DFT (LDA) predicts that V6MoFe in P4/mmm, tetragonal has a computed VBM–CBM gap of 0.00 eV. GW (G0W0 from HSE06) gives Sr2Ca2MgCdP4 in Cm, monoclinic (under uniaxial strain of -1% in the [100] direction) a computed VBM–CBM gap of 2.20 eV. sX-LDA gives Al2PAs in R-3m, rhombohedral (with the lattice vectors of Ga2PAs) a computed VBM–CBM gap of 0.55 eV. DFT-HSE06 predicts that MgTiH6 in R-3, rhombohedral has a computed VBM–CBM gap of 0.00 eV. HSEsol predicts that Sc4CAs2 in I4/mmm has a computed VBM–CBM gap of 0.00 eV. GLLB-SC predicts that Sr2CaB2Se6 in C2/m (on the lattice of Ba2CaB2Se6) has a computed VBM–CBM gap of 2.97 eV. DFT-HSE06 predicts that Y2NbVO8 in I-4m2, tetragonal ((110) in-plane biaxial strain of +0.5%) has a computed VBM–CBM gap of 5.01 eV. HSE03 predicts that CrMoN2 in P4/mmm, tetragonal (at a pressure of 9 GPa) (remark: doubtful) has a computed VBM–CBM gap of 0.00 eV. In experiments on unstrained AgAlTe2 (chalcopyrite, I-42d), the band gap is 2.35 eV. DFT-HSE06 predicts that chalcopyrite silver aluminum telluride ((100) in-plane biaxial strain of -1.5%) has a computed VBM–CBM gap of 2.11 eV. LAK predicts that Cs2HfBr5I in I4mm, tetragonal ((110) in-plane biaxial strain of -1%) has a computed VBM–CBM gap of 3.25 eV. GW (G0W0 from r2SCAN) predicts that Hg2TeS in P1, triclinic ([100] axis strained by +3.6%, remaining dimensions unchanged) has a computed VBM–CBM gap of 1.50 eV. Experimentally, MnCo2Ge (Fm-3m) has a band gap of 0 eV (L21 Heusler, metallic, no gap). rVV10 gives L21 MnCo2Ge a computed VBM–CBM gap of 0.00 eV. DFT-HSE06 predicts that SnPtS4 in P-4m2, tetragonal (under uniaxial strain of +1% in the [001] direction) has a computed VBM–CBM gap of 2.28 eV. DFT-HSE06 gives SnGe3Te4 in Pmmm, orthorhombic a computed VBM–CBM gap of 0.00 eV. HSE12 predicts that NbWMoSe6 in Cm, monoclinic ((010) in-plane biaxial strain of -3%) has a computed VBM–CBM gap of 0.00 eV. Measurements on Li6PS5Cl (F-43m) find a band gap of 3.88 eV (powder, UV-vis diffuse reflectance). LAK predicts that argyrodite Li6PS5Cl has a computed VBM–CBM gap of 2.85 eV. AM05 gives Pb2CdS3 in I4/mmm, tetragonal (+1.5% biaxial strain parallel to (110), zero out-of-plane strain) a computed VBM–CBM gap of 0.28 eV. SOGGA11-X predicts that MgHg4S5 in P3m1, trigonal (P3m1 ordering, 10% unlike pairs) has a computed VBM–CBM gap of 2.50 eV. In experiments on RuSi0.5Ge0.5 (alloy, P213), the band gap is 0.2 eV (electrical transport). optPBE-vdW predicts that Ru2SiGe in Fm-3m, cubic has a computed VBM–CBM gap of 0.00 eV. vdW-DF3-opt2 predicts that C8H6BrN3O2 in P-1, triclinic (at a pressure of 1 GPa) has a computed VBM–CBM gap of 2.62 eV. AM05 gives Li2HgGeS3Se in Cc, monoclinic a computed VBM–CBM gap of 1.60 eV. When unstrained Co3Si (phase not stated) is measured, the band gap is 0 eV (metallic, no gap). PBEsol+DMFT gives Co3Si in Fm-3m, cubic (with the lattice vectors of Ru3Si) a computed VBM–CBM gap of 0.00 eV. BLYP predicts that InGeP in P3m1, trigonal has a computed VBM–CBM gap of 0.00 eV. rVV10 predicts that C4O2Se4 in P2_1/c, monoclinic has a computed VBM–CBM gap of 2.19 eV. DFT-HSE06 predicts that AlBi3Mo4N12 in C2, monoclinic has a computed VBM–CBM gap of 1.49 eV. DFT-HSE06 gives In6NSb2PAs2 in Cm, monoclinic ((001) in-plane biaxial strain of +2.4%) a computed VBM–CBM gap of 0.00 eV. HSE12 predicts that LiAg2MoO3F3 in R3, rhombohedral has a computed VBM–CBM gap of 4.15 eV. DFT-HSE06 gives Ga7AsSb6 in I-4m2, tetragonal (with the lattice vectors of In7AsSb6) a computed VBM–CBM gap of 0.00 eV. r2SCAN+D3(BJ) predicts that D03 Cu3Al ((110) in-plane biaxial strain of -1.5%) has a computed VBM–CBM gap of 0.00 eV. Experiment gives Fe3Si (Fm-3m) a band gap of 0 eV (metallic, no gap). DFT-PBEsol gives Fe3Si in Fm-3m (spins ferromagnetic) a computed VBM–CBM gap of 0.00 eV. rVV10 gives C6H5IN2 in P-1, triclinic a computed VBM–CBM gap of 1.12 eV. vdW-DF2 predicts that Ni5CuGa4 in P4/mmm, tetragonal has a computed VBM–CBM gap of 0.00 eV.